DFT results

Task: estimate the PBEsol+SOC result for intermetallic AgCoIn2Bi2 [F222].
Answer: electronic density of states near the Fermi level (within about 0.2 eV) 0.742 states/eV per atom, max. atomic spin moment ms 0.886 μ_B and largest absolute orbital contribution to an atom's magnetic moment 0.134 μ_B

Task: estimate the PET-OMAD-S (machine-learned potential) result for Li2SiSSe2 [Cmc21].
Answer: cell volume per atom 21.4 Å³ per atom

Task: estimate the DFT (r2SCAN) result for intermetallic FeCo3Mn4 [Im-3m] (remark: doubtful).
Answer: formation energy -0.06 eV atom⁻¹

Q: What does DFT (PBEsol) give for D019 Ni3In (-2.4% uniaxial strain along [1-100])?
A: The magnetic moment is 0.12 μB/atom.

Q: What does PET-MAD-S 1.6 (machine-learned potential) give for Zr3AlC [Pm-3m]?
A: The polycrystalline longitudinal sound velocity is 6.560 km s⁻¹, the polycrystalline transverse sound velocity is 3.886 km s⁻¹ and the Debye temperature (elastic) is 484.4 K.

Task: estimate the DFT (PBEsol) result for CaSnO2 (calcium tin oxide) [Pmmn].
Answer: theoretical minimum vertical band gap 0.726 eV

Q: What does MN12-SX give for dipotassium telluride [Fm-3m] (+4.5% uniaxial strain along [001], other dimensions held)?
A: The theoretical minimum vertical band gap is 2.134 eV.

Task: estimate the DFT (PBEsol) result for intermetallic Zr4PdAu [I422] (on the lattice of Zr4PdCu).
Answer: lowest zone-center optical phonon frequency (negative if imaginary) 99.50 cm^-1

Q: What does DFT (LDA) give for FeGeO3 [Pmma]?
A: The magnetic moment is 0.80 μB/atom.

Q: What does PBEsol+D3 give for ordered InP0.75As0.25 [P3m1] (+2.4% uniaxial strain along [0001])?
A: The cell volume per atom is 26.3 Å³ per atom.

Q: What does HSE12 give for ordered Cd0.75Hg0.25S0.75Se0.25 [P3m1]?
A: The theoretical minimum vertical band gap is 1.624 eV.

Task: estimate the hybrid DFT (HSE06) result for InGaAl2P4 [Pmm2].
Answer: theoretical band gap Eg 2.21 eV

Task: estimate the DFT (r2SCAN) result for GaAl2P3 (gallium aluminum phosphide) [Imm2] (+1% uniaxial strain along [100]).
Answer: lowest zone-center optical phonon frequency (negative if imaginary) 124.9 cm^-1, isotropic average of the lattice thermal conductivity tensor at 300 K 45.38 W/m·K and Tr(κL)/3 at 300 K with zero isotopic mass variance 46.59 W/m·K

Task: estimate the DFT (PBEsol) result for BaHBrCl [Pm] (remark: without LO-TO splitting).
Answer: ω_max(Γ) 4128 cm^-1

Task: estimate the DFT (PBEsol) result for HfGeO4 [Cmmm].
Answer: cell volume per atom 10.9 Å³ per atom
When HfGeO4 (I41/a) is measured, the volume is 10.34 Å³/atom (diffraction).

Task: estimate the GW (G0W0@HSE06) result for wolframite-type gallium orthotantalate (-2.4% biaxial strain in the (001) plane).
Answer: theoretical minimum vertical band gap 5.972 eV